Computed values

When monoclinic Cu10InSn (C2/m) (-0.8% (010) biaxial strain) is calculated with r²SCAN, the lowest optical phonon at the zone centre (negative if imaginary) is 44.95 cm⁻¹.
We ran HSE on monoclinic MgLa2TiO6 (C2/m) and found that its theoretical smallest direct gap is 5.059 eV.
When Ac2O3 (P-3m1) (at 16 GPa) is calculated with DD-r²SCANH, the theoretical smallest direct gap is 6.016 eV.
Measurements on CuAl (C2/m) find a volume of 14.03 Å³/atom (diffraction). We ran GGA-PBEsol on CuAl (Pm) and found that its volume is 13.2 Å³/atom.
We ran r²SCAN on monoclinic BeZn2CdSeTe3 (Pm) and found that its volume is 27.1 Å³/atom.
When CaAg2 (Imma) (+3% biaxial strain in the (010) plane, other dimensions held) is calculated with r²SCAN, the lowest optical phonon at the zone centre (negative if imaginary) is 56.06 cm⁻¹.
We ran vdW-DF-cx on cubic Nb6IrPt (Pm-3) and found that its density of states within about 0.4 eV of the Fermi level is 0.910 states/eV per atom.
We ran GGA-PBEsol on orthorhombic Ta3WCo2 (Fmm2) (-0.75% (001) biaxial strain) and found that its density of states within about 0.2 eV of the Fermi level is 0.863 states/eV per atom, its energy relative to the unstrained cell is 1.847 meV/atom and its mean in-plane stress, positive in tension is -2.688 GPa.
We ran LDA on cubic Ba6ZrO8 (Fm-3m) and found that its theoretical band gap is 2.60 eV.
When ScGa3Al4N8 (P3m1) is calculated with GGA-PBEsol, the lowest optical phonon at the zone centre (negative if imaginary) is 56.52 cm⁻¹, the mean electronic relative permittivity is 5.402, the mean lattice thermal conductivity at 300 K is 88.56 W/(m K), the lattice thermal conductivity across the c axis at 300 K is 114.4 W/(m K), the lattice thermal conductivity along the c axis at 300 K is 36.90 W/(m K) and the mean lattice thermal conductivity at 300 K with a single isotope of each element is 92.88 W/(m K).
When trigonal WZrS2Se2 (P3m1) is calculated with rVV10 (remark: without LO-TO splitting), the top optical phonon is 365 cm-1.
When hexagonal ScHf5 (P-62m) is calculated with r²SCAN, the density of states within about 0.2 eV of the Fermi level is 0.630 states/eV per atom.
When tetragonal Rh2PdSn (I4/mmm) is calculated with OFR2, the density of states within about 0.2 eV of the Fermi level is 1.321 states/eV per atom and the mean Fermi velocity is 2.553 10⁵ m/s.
We ran MACE-MPA-0 (machine-learned potential) on cubic Co2CuAl (Fm-3m) (remark: without LO-TO splitting) and found that its top optical phonon is 299 cm-1.
We ran GGA-PBEsol on In3Al2GaSb6 (P31m) (+0.75% biaxial strain in the (0001) plane) (remark: without LO-TO splitting) and found that its top optical phonon is 294 cm-1.
When orthorhombic La3As2O (Immm) is calculated with HISS, the theoretical band gap is 0.00 eV.
We ran r²SCAN on triclinic CdPb3Ga4O10 (P1) and found that its elastic Debye temperature is 269.2 K.
We ran LDA on GaIn4P2As3 (I-4m2) and found that its volume is 25.4 Å³/atom.
We ran GGA-PBEsol on CdZn3Se2Te2 (Pm) (-3.6% biaxial strain in the (010) plane, other dimensions held) (remark: without LO-TO splitting) and found that its top optical phonon is 239 cm-1.
We ran r²SCAN on trigonal Sn2CdS2Se (P3m1) and found that its energy of formation is -0.49 eV/atom.
When monoclinic Sc2Te2Se (Cc) is calculated with GW (G0W0@HSE06), the theoretical band gap is 1.55 eV.
When trigonal Au4In3GaO8 (P-3m1) is calculated with GGA-PBEsol, the lowest optical phonon at the zone centre (negative if imaginary) is 19.28 cm⁻¹.
We ran GGA-PBEsol on trigonal SrAg2S2 (P-3m1) and found that its energy of formation is -0.93 eV/atom.
When LaMg4Ge3 (P4/mmm) is calculated with GGA-PBEsol (remark: without LO-TO splitting), the top optical phonon is 300 cm-1.
We ran LDA on monoclinic Bi2SbAsSe2Te4 (Pm) and found that its volume is 29.4 Å³/atom.
We ran SevenNet-l3i5 (machine-learned potential) on orthorhombic KRbCdFCl3 (Imm2) and found that its highest zone-centre vibration of the computed cell is 342.0 cm⁻¹.
We ran r²SCAN on rhombohedral Pb4CdSTe4 (R-3m) (P = 8 GPa) (remark: without LO-TO splitting) and found that its top optical phonon is 220 cm-1.
We ran r²SCAN on trigonal GaBAs2 (P3m1) (+2.4% (0001) biaxial strain) and found that its theoretical smallest direct gap is 0.204 eV.
When orthorhombic GaAlAs2 (Pmm2) is calculated with r²SCAN-L, the volume is 22.9 Å³/atom.
As measured, CaTe (rock-salt, Fm-3m) has a bulk modulus of 42 GPa. When zinc-blende calcium telluride is calculated with AFQMC, the bulk modulus is 29 GPa.
When cubic Ti2WNi (Fm-3m) (+1.5% [001] uniaxial strain) is calculated with MACE-MPA-0 (machine-learned potential), the energy relative to the unstrained cell is 1.667 meV/atom and the uniaxial stress, positive in tension is 2.385 GPa.
When VGa (Cmcm) is calculated with HSE, the volume is 13.9 Å³/atom.